Pt₅Au₄ in I4/mmm, No. 139, (110) face, 12.0 Å film by DFT (r2SCAN) -> mean distance to the nearest neighbour 2.771 Å, distance between the film's outermost nuclei 10.20 Å, shortest distance between two atoms 2.707 Å
PtB in P3̄m1, No. 164, (112̄0) face, 9.2 Å film by PET-OMat-S (machine-learned potential) -> surface energy 1.6 J/m²
WAlO₄ in Cmmm, No. 65, (100) face, 15.9 Å film by r2SCAN+SOC -> density of states within about 0.2 eV of the Fermi level 0.102 states/eV per atom
KAl₂NbO₆ in C2/c, No. 15, (001) face, 5.7 Å film by HISS+SOC -> calculated smallest direct gap 6.323 eV
Hf₄BiAsP₂ in P6̄m2, No. 187, (112̄0) face, 3.7 Å film by hybrid DFT (HSE06) -> work function 4.5 eV
Ni4ZnO5 in Immm, (001) surface, 14.6 Å film by DFT (r2SCAN) (remark: not the ground state) -> largest spin moment on one atom 1.695 μB
ordered InTe₀.₅S₀.₅ in Cm, No. 8 by vdW-DF2 -> volume 37 Å³ per atom
Ag₃Cu₃P₂S₈ in P1, No. 1, point defect Pb_Ag (site 3 of 3), 1 in 6 by PBE0 (remark: doubtful) -> calculated widest gap near the Fermi level 1.502 eV; vs experiment: undoped Ag1.5Cu1.5PS4 (alloy, Pmn21): band gap = 2.37 eV (diffuse reflectance)
Pd₅Te in Cmmm, No. 65, (100) face, 8.1 Å film by DFT-LDA (remark: doubtful: it includes the strain energy of another functional's geometry) -> surface energy 1.7 J/m²
LaScPd₂ in P4/mmm, No. 123 by DFT (r2SCAN) -> volume 21 Å³ per atom
Mg₁₄AlSn in P312, No. 149, point defect V_Mg (q = 0) (next to 1 Al, 10 Mg and 1 Sn), 48-atom cell, from the pure elements by DFT (r2SCAN) -> formation energy 0.7 eV
Sr2SnO4 in Fddd by AM05 -> volume 18 Å³ per atom
Bi₂Si₃O₉ in P6₃/m, No. 176, point defect Au_Si, 1 in 6 by r2SCAN+rVV10 -> net spin moment of the cell 1 μB, largest spin moment on one atom 0.278 μB
LiSn₂BiSe₄ in P2/m, No. 10, point defect Li_Bi (q = 0), 32-atom cell, from the pure elements by mBEEF (remark: doubtful: it includes the strain energy of another functional's geometry) -> formation energy -1.4 eV
TiIr2 in Cmmm by hybrid DFT (HSE06) -> density of states within about 0.2 eV of the Fermi level 0.416 states/eV per atom
La2AlSi in Amm2, neutral La vacancy (next to 3 Al and 4 Si), 48-atom cell, from the pure elements by DFT (r2SCAN) -> formation energy 3.0 eV